Computed values

an orthorhombic N2 Nb1 Ta1(100) slab (space group Amm2, No. 38) (film thickness 7.4 Å) was studied in PW91 (remark: doubtful: it includes the strain energy of another functional's geometry), where its specific surface energy equals 2.94 J m⁻². Within optB88-vdW, a free-standing 2D crystal of α-germanium(II) selenide (space group Pnma, No. 62) (3-layer) is found to have an E$_{vac}$ − E$_{CBM}$ of 3.82 eV. In the lab, GeSe (Pnma) shows an electron affinity of 4.27 eV (ionisation energy less the band gap). The point defect Pd$_{Ni}$ in tetragonal Ni1 Si2 Ti1 (space group P4/mmm, No. 123) (12.5% Pd-doped) was studied in LDA, where its N(E) within ~0.4 eV of E$_{F}$ equals 0.491 states/eV per atom. Within SevenNet-l3i5 (machine-learned potential), rhombohedral C1 O1 V2 (space group R$\bar{3}$m, No. 166) (remark: without LO-TO splitting) is found to have a highest phonon wavenumber at q = 0 (without LO–TO splitting) of 702 cm-1. trigonal Al2 Si2 Sr1 (space group P$\bar{3}$m1, No. 164) was studied in PET-OMAD-S (machine-learned potential), where its mean atomic volume equals 22.1 Å3/atom. Within PBE0, rhombohedral Hg1 Se1 Te1 Zn1 (space group R3m, No. 160) (remark: doubtful: the run may have ended in a false, metastable or unconverged electronic or spin state) is found to have a calculated widest band gap in the vicinity of the Fermi level of 0.719 eV and a calculated occupied-unoccupied gap of 0.719 eV. rhombohedral Co1 Pt1 Si4 (space group R$\bar{3}$m, No. 166) was studied in PBEsol, where its formation energy equals -0.56 eV/atom. a tetragonal Cu2 Pt1(100) slab (space group I4/mmm, No. 139) (film thickness 5.5 Å) was studied in PBEsol, where its specific surface energy equals 2.00 J m⁻². Within HSE03, the (11-20) surface of Zn2STe (space group P3m1) (6.1 Å film) is found to have an ionisation energy of 6.04 eV. Within PBEsol, a sheet of ScSb3SeTe5 (remark: doubtful) is found to have an E$_{vac}$ − E$_{CBM}$ of 4.14 eV. Within PBEsol, monoclinic Al3 Ga1 In2 Sb6 (space group Cm, No. 8) is found to have a formation energy of -0.09 eV/atom. Within PBE+D3(BJ), orthorhombic Al3 As5 Ga1 In1 (space group Imm2, No. 44) is found to have a calculated E$_{g}$ (direct) of 0.968 eV. Within LDA, a hexagonal tripotassium phosphide(0001) slab (space group P6$_{3}$/mmc, No. 194) (film thickness 9.7 Å) is found to have an E$_{vac}$ − E$_{CBM}$ of 2.00 eV. Within TPSS, the point defect O$_{N}$ (next to 4 Sc) in trigonal In1 N3 Sc2 (space group P3m1, No. 156) (16.7% O-doped) (remark: doubtful: the moment doesn't fit the electron count, so bands are partly filled on this k-mesh) is found to have a calculated widest band gap in the vicinity of the Fermi level of 1.125 eV and a calculated occupied-unoccupied gap of 0.000 eV. Within PBE, a tetragonal Fe1 Mn1 Ni2(110) slab (space group P4mm, No. 99) (film thickness 5.2 Å) is found to have a N(E) within ~0.2 eV of E$_{F}$ of 1.118 states/eV per atom and a degree of spin polarisation around E$_{F}$ of -55.17 %. Within PET-OMAD-S+D3(BJ) (machine-learned potential), rhombohedral As1 Sc1 Se2 Te1 (space group R3m, No. 160) is found to have a mean atomic volume of 22.6 Å3/atom. The point defect Li$_{Ni}$ (site 1 of 2) in orthorhombic Co1 Ni3 Si8 (space group Cmmm, No. 65) (1 out of 6) was studied in PBEsol, where its substitution energy E$_{sub}$ equals 2.74 eV. Within PBE, Au substituting for Cu (site 1 of 3) in AgCu5Sn2 (space group Amm2) (5% Au) is found to have a N(E) within ~0.4 eV of E$_{F}$ of 0.258 states/eV per atom. The (010) surface of NiGe (space group Pmmn) (10.1 Å film) was studied in PET-OMat-S (machine-learned potential), where its specific surface energy equals 1.11 J m⁻². Within PBEsol, GaAlNP (space group P3m1) is found to have a mean atomic volume of 15.2 Å3/atom. Within PET-OMat-S (machine-learned potential), the (010) surface of MnWSi2 (space group Amm2) (7.5 Å film) is found to have a specific surface energy of 2.21 J m⁻². Within PBE, C substituting for As in wurtzite GaAs (space group P63mc) (25% C) is found to have a lattice parameter a of 3.807 Å, a c-axis length of 6.644 Å, a mean distance between the dopant and its 4 nearest neighbours of 2.179 Å and a relative change in volume per atom of -13.08 %. cubic Hg1 Y1 (space group Pm$\bar{3}$m, No. 221) was studied in SevenNet-0 (machine-learned potential), where its mean atomic volume equals 26.1 Å3/atom. When it is measured, the volume is 24.92 Å³/atom (diffraction). A free-standing 2D crystal of Cl4 Cr3 In1 O4 was studied in LDA (remark: doubtful), where its ionisation energy equals 5.71 eV.